First-principles data

[HSE06] Cu2CdGeSSe3 (Cm): calculated energy gap = 1.08 eV
[WC] wurtzite GaP (P63mc): calculated energy gap = 1.27 eV [lab value: GaP (P63mc): band gap 2.19 eV (nanostructure, film, 10 K, photoluminescence excitation)]
[HSE06] CsIr3Rb2S6 (Cm), +2% biaxial strain in the (001) plane, other dimensions held: calculated energy gap = 2.28 eV
[HSE12s+SOC] Ni4GaAs3 (P-6m2): calculated energy gap = 0.00 eV
[HSE06] AlCuNi (Cmcm): calculated energy gap = 0.00 eV
[LDA] At4CdZn (P2221): calculated energy gap = 1.45 eV
[HISS] InAl3As4 (Amm2): calculated energy gap = 2.12 eV
[r²SCAN] Ni2O6SbSc (R3), -0.5% biaxial strain in the (11-20) plane (remark: not the ground state): calculated energy gap = 2.32 eV
[mBJ] B7NP6 (I-4m2), -3.6% uniaxial strain along [001], other dimensions held: calculated energy gap = 1.21 eV
[HSE06] LaTi2Zn (P4/mmm): calculated energy gap = 0.00 eV
[N12-SX] TiAl3 (P63/mmc): calculated energy gap = 0.00 eV [lab value: TiAl3 (phase not stated): band gap 0 eV (metallic, no gap)]
[HSE12] ZnC4H4Se4 (C2): calculated energy gap = 2.91 eV